{"compound": "SrLiB3S6", "space_group": "Cc, No. 9", "method": "r2SCAN with independent particles and HSE06's gap, at 589 nm", "double refraction at 589 nm (if that is longer than the direct-gap wavelength)": 0.421, "sub-direct-gap refractive index n(589 nm)": 2.16}
{"compound": "Zn2I3Cl", "space_group": "P2221", "method": "r2SCAN+rVV10", "density ρ [g/cc]": 4.51, "cohesive energy (E_coh) [eV atom⁻¹]": 2.23}
{"compound": "SnCuLu", "space_group": "P6_3mc, No. 186", "method": "linear response in PBEsol", "electron-phonon coupling constant λ": 0.08}
{"compound": "ZnIBr", "space_group": "Pmmn, No. 59", "method": "HSE06", "calculated band gap [eV]": 3.21}
{"compound": "WOBr4", "space_group": "I4, No. 79", "method": "HSE06", "calculated direct band gap [eV]": 1.81}
{"compound": "NaSn2As2", "space_group": "R-3m", "method": "r2SCAN+rVV10", "volume [A^3/atom]": 25.4, "expt.": "volume = 25.55 Å³/atom (diffraction)"}
{"compound": "K9Ca3Rh4Si4", "space_group": "P4/mmm", "method": "r²SCAN", "E_form [eV atom⁻¹]": -0.49}
{"compound": "Cu2CoAlO4", "space_group": "P2/m", "method": "r²SCAN", "net magnetic moment μ [μB per atom]": 0.00}
{"compound": "NbSrKO4", "space_group": "P4/nmm, No. 129", "method": "r2SCAN, of the electrons alone, at long wavelengths", "refractive index n": 2.002, "birefringence δ": 0.122}
{"compound": "PdSbPo", "space_group": "R3, No. 146", "method": "r2SCAN+rVV10", "net magnetic moment μ [μB per atom]": 0.00}
{"compound": "In4CdRb2As", "space_group": "Pmmn, No. 59", "method": "PBEsol", "net magnetic moment μ [μB per atom]": 0.00}
{"compound": "ClF", "space_group": "P2_1/c, No. 14", "method": "r2SCAN+rVV10 with independent particles and HSE06's gap", "IPA optical dielectric constant": 3.39, "Abbe number": 21.2, "spread in the absorption edge across light polarizations [eV]": 0.71, "linear absorption coefficient at a wavelength of 589 nm [per μm]": 0.00}